RbLiVO3 (space group Cmcm)
functional: PBE+U
ΔHf: -2.37 eV atom⁻¹

PbCdSe2 (space group Cm)
functional: rev-vdW-DF2
ΔHf: -0.40 eV atom⁻¹

Pb3ZrSn2O9 (space group Pmm2)
functional: vdW-DF
remark: doubtful: it includes the strain energy of another functional's geometry
ΔHf: -1.83 eV atom⁻¹

Au2Ga2S3Se (space group Pm)
functional: PBE+D3(BJ)
remark: doubtful: it includes the strain energy of another functional's geometry
ΔHf: -0.29 eV atom⁻¹

CuIn3 (space group Immm)
functional: MACE-MPA-0 (machine-learned potential)
ΔHf: 0.06 eV atom⁻¹

LaLuO3 (space group P3m1)
functional: DFT (PBE)
ΔHf: -3.43 eV atom⁻¹

Ga2AlPAs2 (space group Imm2)
functional: PBE+D4
ΔHf: -0.39 eV atom⁻¹

Ge3N4 (space group I-43d)
functional: PET-OMat-S (machine-learned potential)
ΔHf: -0.05 eV atom⁻¹
experiment: Ge3N4 (phase not stated): formation enthalpy -15.1 kcal/mol (298 K)

M'-YTaO4 (space group P2/c), relaxed from the Pc structure
functional: DFT-LDA
remark: doubtful: it includes the strain energy of another functional's geometry
ΔHf: -3.66 eV atom⁻¹
experiment: formation enthalpy -2067 kJ/mol (M' monoclinic, powder, 298 K, oxide melt solution calorimetry with literature oxide enthalpies)

CdZn3O4 (space group Cm), P1-ordered, unlike-pair fraction 46%
functional: SevenNet-0+D3(BJ) (machine-learned potential)
ΔHf: -1.35 eV atom⁻¹

Ru3Al (space group Immm)
functional: PET-MAD-S 1.6 (machine-learned potential)
ΔHf: -0.14 eV atom⁻¹

PbZn4S5 (space group R3m)
functional: DFT (PBEsol)
ΔHf: -0.69 eV atom⁻¹

VCo2Si6 (space group P-3m1)
functional: MACE-MPA-0 (machine-learned potential)
ΔHf: -0.33 eV atom⁻¹

WP (space group P-6m2)
functional: PET-OMAD-S (machine-learned potential)
ΔHf: -0.49 eV atom⁻¹

SnPt2S3Se3 (space group P3m1)
functional: rev-vdW-DF2
ΔHf: -0.39 eV atom⁻¹

CaGa2 (space group I4_1/amd)
functional: DFT (PBEsol)
ΔHf: -0.50 eV atom⁻¹
experiment: CaGa2 (P63/mmc): formation enthalpy -116 kJ/mol (give or take 0.05, at 298 K, by liquid-gallium solution calorimetry)